Simulation summary

According to r2SCAN+rVV10, C6H12Ga4O18P6 (P-1) has a bulk modulus of 41 GPa.
According to r2SCAN, RbAlH2 (Pnma) has an average Bader volume per Rb atom of 29.8 Å³, an average Bader volume per Al atom of 19.9 Å³ and an average Bader volume per H atom of 17.1 Å³.
At the r2SCAN+rVV10 level, Fr4TlBr5 (I4) shows a m_n* parallel to the (001) plane of 18 m0 and a c-axis electron effective mass of 0.28 m0.
At the r2SCAN+rVV10 level, C22H18CoN2O10 (P-1) shows an in-plane hole effective mass of 3.1 m0, a density-of-states mass m_d* for holes of 5.7 m0, an effective density of states in the valence band at 300 K of 3.4e+20 cm^-3, a splitting between the top valence band and the next same-spin band of 0.04 eV and a ΔE to VB top of opposite spin of 0.37 eV.
According to r2SCAN+rVV10, the 193Ir Mössbauer spectrum of Na2Ir(OH)6 (P-1) has an Ir isomer shift relative to Ir metal of -1.10 mm/s.
At the r2SCAN level, LaZrTi (P4/nmm) shows a plasma frequency of 3.50 eV, a root mean square (RMS) electron velocity on the Fermi surface of 3.35 ×10⁵ m/s, a product of resistivity and mean free path of 14.0 ×10⁻¹⁶ Ω m², a minimum plasma frequency of 2.86 eV, an ω_p,max of 3.78 eV and an electrical resistivity times electron mean free path (ρ·λ) for transport along the best axis of 12.0 ×10⁻¹⁶ Ω m².
According to r2SCAN+rVV10 shifted to the HSE06 gap, K2PbTh2Te6 (C2/m) has a static refractive index n(0) of 2.61, an electronic part of the relative permittivity (ε_el) of 6.84, an optical constant n at 589 nm of 2.95, a long-wavelength birefringence of 0.282, a birefringence value (Δn) at λ = 589 nm of 0.465 and a photon energy hν at the 1 per micron onset of direct absorption of 2.69 eV.
According to r2SCAN, AlNb3(PO4)6 (R3) has an n-type DOS effective mass of 6.8 m0, a conduction band effective density of states N_c at 300 K of 4.5e+20 cm^-3, an energy difference between the first and second conduction bands of 0.00 eV, a hole effective mass of 8.6 m0, a density-of-states mass m_d* for holes of 6.5 m0 and an effective density of states in the valence band at 300 K of 4.2e+20 cm^-3.
At the r2SCAN+rVV10 level, La6GeSe2S3 (C2/m) shows a Bader partial charge averaged over La sites of 1.58 e, a Bader partial charge averaged over Ge sites of -1.89 e, a Bader partial charge averaged over Se sites of -1.46 e and a Bader partial charge averaged over S sites of -1.55 e.
At the r2SCAN+rVV10 level, CaCl2·4H2O (P21/c) shows a volume of 12.1 Å³ per atom. Measurements on it find a volume of 13.04 Å³/atom (diffraction).
At the r2SCAN+rVV10 level, LiBaLuSe3 (Cmcm) shows an electron band mass of 0.45 m0.
According to r2SCAN+rVV10, Cs5Nb2S4Cl9 (Immm) has an average Bader volume per Cs atom of 37.2 Å³, an average Bader volume per Nb atom of 11.8 Å³, an average Bader volume per S atom of 24.0 Å³ and an average Bader volume per Cl atom of 31.9 Å³.